Calculated properties

compound  symmetry  theory  result  experiment
rhombohedral CaHf(BO3)2  R-3, No. 148  r2SCANh  electronic permittivity 3.10; lowest optical vibration at Γ 157 cm⁻¹; highest vibration at Γ, with the longitudinal shift 1416 cm⁻¹  -
tetragonal GeS2  I-42d, No. 122  r2SCAN  electronic permittivity 5.32; lowest optical vibration at Γ 102 cm⁻¹; highest vibration at Γ, with the longitudinal shift 420 cm⁻¹; mean frequency of the polar vibrations 179 cm⁻¹  -
rhombohedral Ba3Sr4O7  R-3m, No. 166  HSE06  electronic permittivity 3.53; lowest optical vibration at Γ 39 cm⁻¹; highest vibration at Γ, with the longitudinal shift 447 cm⁻¹  -
vaterite-type ErBO3  C2/c, No. 15  r2SCANh  electronic permittivity 3.23; lowest optical vibration at Γ 86 cm⁻¹; highest vibration at Γ, with the longitudinal shift 1238 cm⁻¹  -
rhombohedral CsPt2S3  R-3m, No. 166  r2SCAN  electronic permittivity 7.14; lowest optical vibration 34 cm⁻¹; highest vibration at Γ, with the longitudinal shift 351 cm⁻¹; largest principal refractive index 2.97; mean Born charge of Pt 0.69 e  -
K5Li3Ti8O8(AsO4)8  P1  r2SCANh  electronic permittivity 3.23; lowest optical vibration at Γ 35 cm⁻¹; highest vibration at Γ, with the longitudinal shift 972 cm⁻¹  -
tetragonal Sr4Ti3O10  I4/mmm, No. 139  HSE06  electronic permittivity 4.65; lowest optical vibration at Γ 18 cm⁻¹; highest vibration at Γ, with the longitudinal shift 761 cm⁻¹  electronic permittivity 4.7 (powder, infrared reflectivity fit)
monoclinic LaBi3Te6  P21/m, No. 11  r2SCAN  electronic permittivity 15.29  -
trigonal AlGeO3  P-31m, No. 162  r2SCAN  electronic permittivity 3.30; lowest optical vibration at Γ 202 cm⁻¹; highest vibration at Γ, with the longitudinal shift 855 cm⁻¹; mean frequency of the polar vibrations 345 cm⁻¹  -
monoclinic Li2Ti4O9  C2/m, No. 12  r2SCANh  electronic permittivity 3.89; lowest optical vibration at Γ 86 cm⁻¹; highest vibration at Γ, with the longitudinal shift 998 cm⁻¹  -
CsSbTeO6  Imma  r2SCANh  electronic permittivity 3.43; lowest optical vibration at Γ 66 cm⁻¹; highest vibration at Γ, with the longitudinal shift 868 cm⁻¹  -
monoclinic SrLaZnRuO6  Pc, No. 7  HSE06, on the structure from r2SCAN  electronic permittivity 5.31  -
Li12ZnNb14O42  P1  r2SCAN  electronic permittivity 4.95; lowest optical vibration at Γ 101 cm⁻¹; highest vibration at Γ, with the longitudinal shift 904 cm⁻¹; lowest polar vibration 101 cm⁻¹; static birefringence 1.41  -
orthorhombic CdAlAsSe  Pca21, No. 29  r2SCAN  electronic permittivity 7.27; lowest optical vibration at Γ 45 cm⁻¹; highest vibration at Γ, with the longitudinal shift 384 cm⁻¹; mean frequency of the polar vibrations 165 cm⁻¹  -
rhombohedral CoAl3O6  R3, No. 146  r2SCAN  electronic permittivity 4.14; lowest optical vibration at Γ 312 cm⁻¹; highest vibration at Γ, with the longitudinal shift 839 cm⁻¹; mean frequency of the polar vibrations 495 cm⁻¹  -
monoclinic Sr2Zn2As3  C2/m, No. 12  r2SCAN  electronic permittivity 11.14; lowest optical vibration at Γ 63 cm⁻¹; highest vibration at Γ, with the longitudinal shift 241 cm⁻¹; mean frequency of the polar vibrations 138 cm⁻¹; least principal static permittivity 17.76  -